ordered Ti0.5Hf0.5C in P63mc, hexagonal by PET-MAD-S 1.6 (machine-learned potential) (remark: without LO-TO splitting) => ω_max(Γ) 688 cm^-1
MgB2SnO6 in R-3, rhombohedral by DFT (LDA) => ε_∞ (isotropic average) 3.492, isotropically averaged refractive index n(λ → ∞) 1.869, signed birefringence (n_ε − n_ω) -0.158
CdMnS2 in P3m1 by DFT-r2SCAN (remark: not the ground state) => largest single-site spin moment (m_max) 4.314 μ_B
selenium dioxide in P41212, tetragonal by r2SCAN+D3(BJ) => CBM effective mass 2.30 m0
Mg3GaC in Pm-3m, cubic by DFT-PBE => B_0 63 GPa
Pt2Co2GeSi3 in Pm, monoclinic by DFT-PBEsol => formation enthalpy -0.65 eV/atom
NiCu in Cmmm, orthorhombic by PET-OMat-S (machine-learned potential) => structural energy difference relative to the P4/mmm form 21.09 meV per atom
hexagonal-diamond germanium in P63/mmc, hexagonal, +3.6% (10-10) biaxial strain, out-of-plane dimension fixed by GFN1-xTB (tight binding) => frequency of the lowest Γ-point optical mode (negative values denote imaginary frequencies) 55.26 cm^-1
Ni2Ge in P63/mmc by DFT-PBE => ρ 8.822 g/cm3, mean nearest-neighbour distance 2.399 angstrom, a-axis length 4.028 angstrom, c-axis length 5.092 angstrom, mean distance between the Ni site and its first-shell neighbors 2.581 angstrom; vs measured: a = 3.934, c = 5.056 Å (B8_1)
Mg14ZnSn in Amm2, orthorhombic by revTPSS (remark: doubtful: it includes the strain energy of another functional's geometry) => formation enthalpy -0.02 eV/atom
nickel iodide in C2/m, monoclinic, uniaxial strain ∥ [100]: -0.8% by rVV10 => largest single-site spin moment (m_max) 1.250 μ_B, total energy per atom referenced to zero strain 0.361 meV per atom, uniaxial tensile stress (negative in compression) -0.494 GPa; vs measured: unstrained NiI2 (C2/m): ordered moment = 1.6 μB (for Ni, 4.2 K)
HfW3C2 in P63/mmc, hexagonal by vdW-DF-cx => near-Fermi-level density of states (DOS, window half-width ≈ 0.4 eV) 0.726 states/eV per atom
Pb2SSe in Pmm2 by DFT-PBE => longest S–X distance (X = first-shell neighbor) 3.222 angstrom
ordered Hf0.5Ti0.5O2 in C2/m, monoclinic by DFT-PBE (remark: doubtful) => shortest center-to-vertex distance in the O coordination polyhedron 1.871 angstrom
ordered Sc0.5In0.5N in R-3m, rhombohedral, +3.6% (0001) biaxial strain by DFT-PBEsol (remark: without LO-TO splitting) => ω_max(Γ) 538 cm^-1
AgCuO in Cmme, orthorhombic, at 5 GPa by DFT-HSE06 (remark: doubtful: the step to a band edge, which was taken from another method's bands, may not hold here) => computed electronic band gap 0.71 eV
CsBMo2O8 in P-3m1, trigonal by SevenNet-l3i5 (machine-learned potential) => frequency of the lowest Γ-point optical mode (negative values denote imaginary frequencies) -309.5 cm^-1
CaZnO2 in P-6m2, hexagonal by DFT-PBE => elastic stiffness constant C13 64.68 GPa, elastic stiffness constant C33 187.8 GPa, elastic stiffness constant C44 60.57 GPa
Cd5HgS2Se4 in P3m1, trigonal by PBE+D3 => mean atomic volume 27.1 Å3/atom
ordered MoSe1.5Te0.5 in P3m1, trigonal by PBE0@PBE => computed electronic band gap 1.64 eV; vs measured: MoSe1.5Te0.5 (alloy, P63/mmc): optical gap = 1.42 eV (1 layer, photoluminescence peak)
Co4GeSi3 in R3 by DFT-PBEsol (remark: without LO-TO splitting) => ω_max(Γ) 424 cm^-1
ordered Sn0.75Ge0.25O2 in C2/m, monoclinic, -3% (001) biaxial strain by DFT-PBEsol => longest Sn–X distance (X = first-shell neighbor) 2.083 angstrom, lattice strain Δd/d_0 of the (001) planes 3.716 %
boron arsenate in I-4, tetragonal, with the lattice vectors of BPO4 by GW (G0W0 from PBE) => computed minimum vertical band gap 7.412 eV
Al2B2N3P in Pmm2, orthorhombic by DFT-PBE => CBM effective mass 0.36 m0
L10 NiPt by DFT-PBE => mean atomic volume 13.4 Å3/atom
gray antimony (Sb), under +2.25% shear between [0001] and [1-100] by DFT (LDA) => total energy per atom referenced to zero strain 1.942 meV per atom, shearing stress (τ) 0.930 GPa
D022 titanium trialuminide by PW91 => near-Fermi-level density of states (DOS, window half-width ≈ 0.2 eV) 0.448 states/eV per atom, Fermi velocity averaged over the Fermi surface 4.526 10⁵ m/s
VNb5C6 in R32, rhombohedral, at 3 GPa by DFT-PBE => near-Fermi-level density of states (DOS, window half-width ≈ 0.4 eV) 0.773 states/eV per atom
CdSiNSb in P3m1, trigonal, +1.5% uniaxial deformation along [1-100], cell otherwise fixed by DFT-PBE => mean nearest-neighbour distance 2.099 angstrom, shortest center-to-vertex distance in the Si coordination polyhedron 1.712 angstrom, longest Si–X distance (X = first-shell neighbor) 1.712 angstrom
trigonal selenium in P3221, trigonal, -1.2% (10-10) biaxial strain by vdW-DF-cx => mean atomic volume 24.0 Å3/atom; vs measured: unstrained Se (P3121): volume = 27.26 Å³/atom (diffraction)
Tl3Ga3Se2STe3, sheet by PW91 => computed electronic band gap 0.00 eV
Zr3NbMo2N6 in Cm, monoclinic by r2SCAN+rVV10 => near-Fermi-level density of states (DOS, window half-width ≈ 0.4 eV) 0.232 states/eV per atom